Calculated properties

ordered TiS1.5Se0.5 (P3m1) | rev-vdW-DF2 | formation energy from the elements: -1.38 eV atom⁻¹
M'-YTaO4 (P2/c), started as P2/c | MACE-MPA-0 (machine-learned potential) | formation energy from the elements: -3.43 eV atom⁻¹ [experiment: formation enthalpy = -2067 kJ/mol (M' monoclinic, powder, 298 K, oxide melt solution calorimetry with literature oxide enthalpies)]